DFT results

Task: estimate the r2SCAN+D3(BJ)+SOC result for Th5Sn3 (P63/mcm) (remark: doubtful).
Answer: density of states within about 0.4 eV of the Fermi level 0.766 states/eV per atom

In the lab, Ag (Fm-3m) shows a volume of 17.05 Å³/atom (293 K, diffraction).
Q: What does DFT (PBE) give for Ag?
A: The volume is 17.8 Å³ per atom.

Task: estimate the PBE+U result for Eu$_{4}$CoSn (No. 216).
Answer: magnetic moment 4.86 μB per atom

Experiment gives CaSb2O6 (P-31m) a volume of 13.27 Å³/atom (294 K, diffraction).
Task: estimate the SevenNet-0 (machine-learned potential) result for CaSb$_{2}$O$_{6}$ (No. 225).
Answer: volume 13.6 Å³ per atom

Q: What does HSE06@PBE give for Na$_{2}$TaNbO$_{6}$ (No. 38)?
A: The calculated band gap is 4.11 eV.

Q: What does SevenNet-l3i5 (machine-learned potential) give for Ca$_{6}$ZnCoTi$_{2}$O$_{12}$ (No. 155)?
A: The volume is 12.4 Å³ per atom.

Task: estimate the DFT (PBEsol) result for Hf2ZrC2N (P-3m1).
Answer: volume 12.1 Å³ per atom

Q: What does DFT (PBEsol) give for ordered Ta$_{1.6}$Nb$_{0.4}$C (No. 12) (under uniaxial strain of +1.5% in the [100] direction)?
A: The volume is 13.8 Å³ per atom.